Simulation summary

When CaC2-type barium dioxide (+2% uniaxial deformation along [100], cell otherwise fixed) is calculated with GLLB-SC, the calculated smallest direct gap is 5.352 eV.
We ran r2SCAN+D3(BJ) on Hg1 Se2 Zn1 [R3m, No. 160] and found that its crystal density is 6.876 g/cm^3, its average distance from each atom to its closest neighbor is 2.496 angstrom, its lattice parameter a is 4.148 angstrom, its unit-cell edge length c is 20.61 angstrom and its shortest Hg nearest-neighbor distance is 2.629 angstrom.
We ran r²SCAN on Ge1 Ni1 Pd1 [P4/nmm, No. 129] and found that its density of states within about 0.2 eV of the Fermi energy is 0.165 states/eV per atom.
We ran GGA-PBE on Mg3 O4 Zn1 [P-43m, No. 215] (-1% (001) biaxial strain) and found that its average volume per atom is 12.2 Å^3/atom.
When InAl5PAs5 [Cm] is calculated with r²SCAN, the ΔHf is -0.59 eV atom⁻¹.
When O8 Sb1 Ta1 Y2 [Cm, No. 8] is calculated with GGA-PBE, the crystal density is 6.258 g/cm^3, the average distance from each atom to its closest neighbor is 2.021 angstrom, the lattice parameter a is 15.28 angstrom, the lattice parameter b is 3.894 angstrom, the unit-cell edge length c is 5.426 angstrom and the conventional-cell β is 90.01 °.
We ran r²SCAN on K2TaCl6 (potassium hexachlorotantalate(IV)) [Fm-3m, No. 225] (uniaxial strain ∥ [110]: +2%) and found that its density of states within about 0.2 eV of the Fermi energy is 0.846 states/eV per atom, its strain energy per atom is 0.614 meV per atom and its σ (uniaxial, tension positive) is 0.403 GPa.
When Cr1 I6 K2 O18 [P-1, No. 2] is calculated with PBE+U, the average volume per atom is 16.3 Å^3/atom.
We ran GGA-PBE on Al1 Cu2 Ga1 O4 [P-3m1, No. 164] (constrained to the Cu2InAlO4 lattice) and found that its average distance from each atom to its closest neighbor is 1.957 angstrom and its mean bond length between the Ga site and its 6 nearest neighbours is 2.072 angstrom.
When Cd1 Hg1 S2 [P3m1, No. 156] is calculated with PET-OMat-S (machine-learned potential), the average volume per atom is 26.6 Å^3/atom.
When As3 B5 N2 [Imm2, No. 44] (at 12 GPa) is calculated with r²SCAN (remark: doubtful: the gap is so narrow that the bands may be crossed or inverted), the calculated smallest direct gap is 0.127 eV.
When cubic perovskite lead titanium oxide (relaxed from Pmmm) is calculated with GGA-PBEsol, the average volume per atom is 12.0 Å^3/atom. In the lab, PbTiO3 (P4mm) shows a volume of 12.66 Å³/atom (90 K, diffraction).
When As5 Ga3 In2 [R3m, No. 160] (+0.75% (0001) biaxial strain) is calculated with GGA-PBEsol, the out-of-plane strain ε⊥ for the (0001) orientation is -0.391 %.
We ran GGA-PBEsol on Ga1 In1 P1 Sb1 [P3m1, No. 156] and found that its lowest q = 0 optical phonon frequency ν_opt (minus sign if imaginary) is 44.03 cm^-1.
When Ga2LuAlO6 [R3] is calculated with SevenNet-0 (machine-learned potential), the bulk modulus B is 176 GPa.
When Ag1 Au2 [P63/mmc, No. 194] is calculated with PET-OMat-S (machine-learned potential), the ΔHf is 0.01 eV atom⁻¹.
We ran GGA-PBE on an isolated sheet of Ge1 Se8 V3 (remark: doubtful) and found that its density of states within about 0.2 eV of the Fermi energy is 0.516 states/eV per atom and its near-EF spin polarization is 11.15 %.
We ran GGA-PBE on B5 Ga1 P6 [Cm, No. 8] (+0.75% (001) biaxial strain) and found that its average volume per atom is 13.2 Å^3/atom.
When PtSi (platinum monosilicide) [P63mc, No. 186] is calculated with revPBE, the calculated band-gap energy is 0.00 eV. As measured, PtSi (phase not stated) has a band gap of 0 eV (metallic, no gap).
When Al2O3 (aluminium oxide) [R-3, No. 148] (under +4.5% shear between [1-100] and [0001]) is calculated with GW (G₀W₀@PBE), the calculated band-gap energy is 8.43 eV. When unstrained Al2O3 (phase not stated) is measured, the band gap is 8.8 eV (approximate).
When NiSbS [P213] (+0.8% biaxial strain in the (001) plane) is calculated with GGA-PBEsol, the crystal density is 6.944 g/cm^3, the average distance from each atom to its closest neighbor is 2.396 angstrom, the shortest bond length from S to its first coordination sphere is 2.326 angstrom, the maximum first-shell S–neighbour separation r_max is 2.560 angstrom and the out-of-plane strain ε⊥ for the (001) orientation is -0.536 %. Measurements on unstrained NiSbS (ullmannite, P213) find a density of 6.65 g/cm³ (specific gravity of mineral).
We ran rVV10 on Pt1 Se4 Ti1 [P2/m, No. 10] and found that its ΔHf is -0.64 eV atom⁻¹.
When Co1 Rh1 [P-3m1, No. 164] is calculated with PET-OMat-S (machine-learned potential), the ΔHf is 0.07 eV atom⁻¹.
We ran PET-OMat-S (machine-learned potential) on GeSiO4 [P-421m] (-1.2% biaxial strain in the (100) plane) and found that its average volume per atom is 8.8 Å^3/atom.
We ran SevenNet-0 (machine-learned potential) on PbB2GeO6 [R-3] (+1.5% biaxial strain in the (0001) plane) and found that its average volume per atom is 11.5 Å^3/atom.
When alpha-LiAlO2 [R-3m] (+2.4% biaxial strain in the (0001) plane) is calculated with HSE06@PBE, the calculated band-gap energy is 7.61 eV.
When CuGaI4 [I-4] (+2.25% biaxial strain in the (001) plane, other dimensions held) is calculated with GLLB-SC, the calculated smallest direct gap is 3.315 eV.
We ran MACE-MPA-0+D3(BJ) (machine-learned potential) on Al1 Ga2 In1 O6 [Cm, No. 8] and found that its average volume per atom is 11.5 Å^3/atom.
When Au1 In2 Sb3 [P-3m1, No. 164] is calculated with GGA-PBEsol, the average volume per atom is 26.0 Å^3/atom.
When Mo2 S8 V1 W1 [P3m1, No. 156] (biaxially strained by +3% in the (0001) plane, cell otherwise fixed) is calculated with PBE+D3(BJ), the density of states within about 0.4 eV of the Fermi energy is 0.153 states/eV per atom, the near-EF spin polarization is -28.44 %, the largest on-site spin moment is 0.765 Bohr magnetons, the strain energy per atom is 24.89 meV per atom and the half-trace of the in-plane stress tensor (compression negative) is 7.482 GPa.
When Ge4 Pb1 Si1 Ta2 [P-42m, No. 111] (+2% (001) biaxial strain) is calculated with GGA-PBE, the lattice parameter a is 6.113 angstrom, the unit-cell edge length c is 5.792 angstrom, the crystal density is 6.811 g/cm^3, the average distance from each atom to its closest neighbor is 2.534 angstrom, the shortest bond length from Pb to its first coordination sphere is 2.892 angstrom and the maximum first-shell Pb–neighbour separation r_max is 2.892 angstrom.
When Co1 Ge1 Ni1 Si1 [P21/m, No. 11] (-1.5% (001) biaxial strain) is calculated with GGA-PBEsol, the average volume per atom is 12.1 Å^3/atom.